TiNi3Te5 in P63/mmc was studied in r2SCAN+rVV10, where its total magnetic moment per atom equals 0.00 Bohr magnetons per atom. ScOBr in Pmmn was studied in r2SCAN+D4, where its formation energy per atom equals -3.08 eV atom⁻¹. MgYCl4 in P-3m1 was studied in r2SCAN+rVV10, where its formation energy per atom equals -2.31 eV atom⁻¹. Within a learned potential, on a structure that the potential relaxed and DFT didn't, CoPd3S in Cc is found to have a volume of the MLFF-optimized structure without DFT optimization of 13.89 Å³/atom, an energy of formation ΔEf from a machine-learned interatomic potential at the geometry optimized with that potential rather than DFT of -0.142 eV atom⁻¹ and a ML-potential decomposition energy (negative if stable, structure relaxed by the potential and not by DFT) of 98 meV atom⁻¹. Within r2SCAN, the (11-22) surface of ZrNb3Mn6Si2 in P3m1 is found to have a surface energy of 2.11 J/m2. Sn3LaSi3 in P3 was studied in r2SCAN, where its formation energy per atom equals -0.27 eV atom⁻¹. Within r2SCAN, the PtZr4Si4(31-3) surface in C2/m is found to have a surface energy of 1.90 J/m2. Ti3VN4 in P63/mmc (no spin) was studied in r2SCAN, where its formation energy per atom equals -1.72 eV atom⁻¹. PtNiGeO5 in P-1 was studied in r2SCAN+U, where its maximum magnetic moment on an individual atom equals 1.68 Bohr magnetons, its magnetisation μ0M equals 0.00 T and its magnetic energy difference ΔE = E_other − EFM (lowest-energy other order) equals -3 meV per magnetic atom. CoNiGe in P63/mmc was studied in r2SCAN, where its mass per unit volume equals 9.15 g/cc, its signed distance to the hull of all other phases (positive above) equals 109 meV atom⁻¹, its cohesive energy equals 4.49 eV atom⁻¹ and its N(EF) equals 0.60 per eV per atom. the ZnCo2Si(20-21) surface in P-6m2 was studied in r2SCAN, where its surface energy equals 1.70 J/m2. OsMg2TlO6 in R-3 was studied in HSE06, where its total magnetic moment per atom equals 0.00 Bohr magnetons per atom. Ga16Si in P42/n (non-spin-polarized) was studied in r2SCAN, where its mean atomic volume equals 19.2 Å³/atom. ZnLaSiSb in P21 was studied in r2SCAN+rVV10, where its mean atomic volume equals 24.1 Å³/atom. Co2Nb in Immm (double counting: fixed, bands: r2scan, kelvin: 600) was studied in r2SCAN+DMFT at 600 K with a fixed double counting, paramagnetic, where its Eg (DMFT, paramagnetic) equals 0.0 eV, its largest long-lived local moment along one axis in paramagnetic DMFT equals 0.35 Bohr magnetons and its maximum DMFT instantaneous local moment √⟨m_z²⟩ equals 1.71 Bohr magnetons. In experiments on Co2Nb (MgCu2 type, Fd-3m), the band gap is 0 eV (a metal, no gap). Within r2SCAN, Al3Ti5Ba in P21/m is found to have a mean atomic volume of 21.7 Å³/atom. Ag2CuSbO4 in P2/c (no spin) was studied in r2SCAN+rVV10, where its mass per unit volume equals 7.17 g/cc, its cohesive energy equals 3.92 eV atom⁻¹ and its N(EF) equals 0.08 per eV per atom. Within r2SCAN, Ni4CaSi4 in I4/m is found to have a total magnetic moment per atom of 0.00 Bohr magnetons per atom. Sr3CoFeO5 in Cm was studied in r2SCAN+U, where its maximum magnetic moment on an individual atom equals 3.37 Bohr magnetons, its magnetisation μ0M equals 0.00 T and its magnetic energy difference ΔE = E_other − EFM (lowest-energy other order) equals -103 meV per magnetic atom. Within r2SCAN, Fe2Ta3Si in C2/m is found to have a formation energy per atom of -0.34 eV atom⁻¹. Within r2SCAN+rVV10, Cu2S in P6122 (non-spin-polarized) is found to have a mean atomic volume of 15.8 Å³/atom. Measurements on Cu2S (P43212) find a volume of 15.02 Å³/atom (diffraction). rhombohedral Sn2K2O3 was studied in r2SCAN, where its mean atomic volume equals 21.3 Å³/atom. As measured, it has a volume of 21.28 Å³/atom (diffraction). Nb5Sr2O9 in P4/mmm was studied in r2SCAN, where its shear modulus equals 109 GPa and its Young's modulus E equals 277 GPa. ZrGaScZnN4 in R3m was studied in r2SCAN, where its mass per unit volume equals 5.74 g/cc, its signed distance to the hull of all other phases (positive above) equals 1 meV atom⁻¹ and its cohesive energy equals 5.42 eV atom⁻¹. U3N5 in P21/c was studied in r2SCAN, where its mean atomic volume equals 14.2 Å³/atom. the Cs12P4O3Se5S8(1-10) surface in P1 was studied in r2SCAN, where its surface energy equals 0.20 J/m2. MoTlAsS in R3m was studied in HSE06, where its calculated E_gap equals 0.00 eV. Within PBE0, LaCs2F5 in Pnma is found to have a formation energy per atom of -3.56 eV atom⁻¹. Within HSE06, Zn4CoMnGe3Te9 in Cm is found to have a total magnetic moment per atom of 0.00 Bohr magnetons per atom. the SnSiSe3(150) surface in Cc was studied in r2SCAN+rVV10, where its surface energy equals 0.20 J/m2. Within r2SCAN, Zr4CoPd4Sn4 in P-43m is found to have a maximum magnetic moment on an individual atom of 1.82 Bohr magnetons, a magnetisation μ0M of 0.00 T, a magnitude of the spin polarisation P at the Fermi energy of 0.00 % and a magnetic energy difference ΔE = E_other − EFM (lowest-energy other order) of -10 meV per magnetic atom. AlCo3 in P4/mmm was studied in r2SCAN, where its mean atomic volume equals 11.4 Å³/atom.